DFT results

According to DFT (r2SCAN), Cu2CdGeSe4 (space group Fmm2) has a volume of 23 A^3/atom.
At the DFT-PBEsol level, orthorhombic Sc7Ge2Te2 (space group No. 44) shows a volume of 22 A^3/atom.
According to DFT (r2SCAN), tetragonal HfZrGa2 (space group No. 109) has a volume of 19 A^3/atom.
At the DFT-PBEsol level, monoclinic Au2CuSn4 (space group No. 12) shows a volume of 22 A^3/atom.
According to DFT (r2SCAN), V3Co4Ga (space group Fmmm) has a volume of 12 A^3/atom.
At the DFT (r2SCAN) level, In5As2Sb3 (space group Cm) shows a volume of 32 A^3/atom.
According to DFT-PBEsol, orthorhombic AgZn2AlO4 (space group No. 42) (remark: doubtful: it relaxed to a cell whose proportions differ from the given one's by over 8%) has a volume of 12 A^3/atom.
According to PET-MAD-S 1.6+D3(BJ) (machine-learned potential), rutile tin dioxide (space group No. 136) has a volume of 12 A^3/atom. When it is measured, the volume is 11.97 Å³/atom (diffraction).
According to optB88-vdW, BaMgGe (space group P4/nmm) has a volume of 29 A^3/atom. Experiment gives it a volume of 28.42 Å³/atom (diffraction).
At the GFN1-xTB (tight binding) level, tetragonal In3Ga2P5 (space group No. 119) shows a volume of 25 A^3/atom.
At the DFT (r2SCAN) level, monoclinic MgGe2O5 (space group No. 15) shows a volume of 11 A^3/atom.
At the DFT (r2SCAN) level, orthorhombic Cs2CuNbS4 (space group No. 70) shows a volume of 31 A^3/atom.